SrCu4Sn2 (I4/mcm), (101) surface, 14.0 Å slab by r2SCAN meta-GGA → ⟨dNN⟩ 2.611 angstrom, extent of the slab's atomic coordinates along the surface normal 12.96 angstrom, shortest interatomic distance d_min 2.396 angstrom
Hf2Nb2CN2 (Imm2), (010) surface, 6.7 Å film by r2SCAN meta-GGA → density of states within about 0.2 eV of the Fermi energy 0.441 states/eV per atom
AlP3, (10-11) thin film, film thickness ~10 Å by HISS → calculated smallest valence-to-conduction band gap at the same k-point 1.659 eV
Ag8As (I4/mmm), Pt substituting for Ag (next to 11 Ag and 1 As), 1 in 24 by HSE06 hybrid DFT → density of states within about 0.4 eV of the Fermi energy 0.245 states/eV per atom
Hg3AsS4Br (P63mc), Tl dopant on a Hg site (Tl_{Hg}), substituted fraction x = 1/12 by HSE06 hybrid DFT → calculated largest energy gap near the Fermi level 1.017 eV, calculated energy separation between the highest filled and lowest empty states 0.000 eV [observed: Hg3AsS4Br (P63mc): optical gap 2.43 eV (taken as an indirect gap, at room temperature, from a Tauc plot of absorption, on a single crystal)]
PdNi2 (P-3m1), (10-10) surface, 4.5 Å slab by HSE06 hybrid DFT → net magnetic moment μ 0.79 μB/atom
Ta5Te4 (I4/m) by HSE06 hybrid DFT → density of states within about 0.4 eV of the Fermi energy 0.419 states/eV per atom
ordered Sc0.2In0.8N (I4/m), (100) surface, 14.6 Å slab by HSE06 hybrid DFT → conduction band minimum below the vacuum level 3.92 eV